Computed values

| Formula | Space group | System | Method | Computed band gap [eV] | experiment |
|---|---|---|---|---|---|
| rhombohedral magnesium cadmium sulfide MgCd6S7 | #160 | - | HSE06 | 2.35 | - |
| hexagonal indium gallium oxide InGaO3 | #169 | -3% uniaxial strain along [0001], other dimensions held | HSEsol | 3.59 | unstrained InGaO3 (β-Ga2O3 type, C2/m): band gap 3.3 eV (approximate) |
| triclinic rubidium lead hafnium selenide Rb2PbHfSe4 | #2 | P-1 order | evGW0@r2SCAN | 2.74 | - |
| monoclinic zirconium niobium germanide Zr2Nb2Ge3 | #12 | +2.25% biaxial strain in the (001) plane | HISS+SOC | 0.00 | - |
| NaHgN3O6 | R3 | - | SCAN0 | 3.35 | - |
| tetragonal intermetallic ZnZr4In5 | #123 | on the lattice of MgZr4In5 | HSE06 | 0.00 | - |
| Pb2Hg2S3Te | R3m | - | HSE06 | 0.93 | - |
| tetragonal intermetallic Pd2AgCu3 | #123 | - | HSE06 | 0.00 | - |
| rhombohedral indium gallium antimonide InGa6Sb7 | #146 | - | HSEsol | 0.55 | - |
| monoclinic Ga3BN3P | #8 | at 3 GPa | BEEF-vdW | 0.00 | - |
| tetragonal ordered Cd0.4Hg0.2Zn0.4Te | #119 | - | HSE06 | 1.45 | - |
| monoclinic ordered ScSi1.25Ge0.75 | #8 | - | rMS-RPBEl | 0.00 | - |
| ScGe2SbTe5 | P3m1 | - | GW (G0W0@HSE06) | 0.69 | - |
| tetragonal intermetallic Zr5FeZn4 | #123 | - | HSE06 | 0.00 | - |
| C14H10Br2 | P21/c | at 1 GPa | HSE06+D3 | 4.54 | - |
| B7NP6 | I-4m2 | +3% biaxial strain in the (001) plane | HSE06 | 1.26 | - |
| rhombohedral niobium tungsten selenide Nb3WSe6 | #146 | - | HSE06 | 0.00 | - |
| AgHBr2 | I4/mcm | - | rSCAN | 2.05 | - |
| rhombohedral tantalum disulfide | #160 | at 6 GPa | vdW-DF3-opt2 | 0.00 | - |
| triclinic CrAs2S4 | #2 | - | LDA | 0.00 | - |
| monoclinic potassium thallium indium chloride K4TlInCl6 | #12 | +0.5% biaxial strain in the (010) plane | HSE06 | 4.28 | - |
| CaC4O4 | I41/amd | -0.8% uniaxial strain along [100] | HSE06 | 5.50 | - |
| Ba2BiTaO6 | R-3 | +1.2% shear strain between [1-100] and [0001] | HSE06 | 3.56 | Ba2BiTaO6 (R-3): band gap 3.2 eV (film, 40 nm, optical absorption) |
| monoclinic ordered Y3Sc0.5In0.5N4 | #10 | - | HSE06 | 1.47 | - |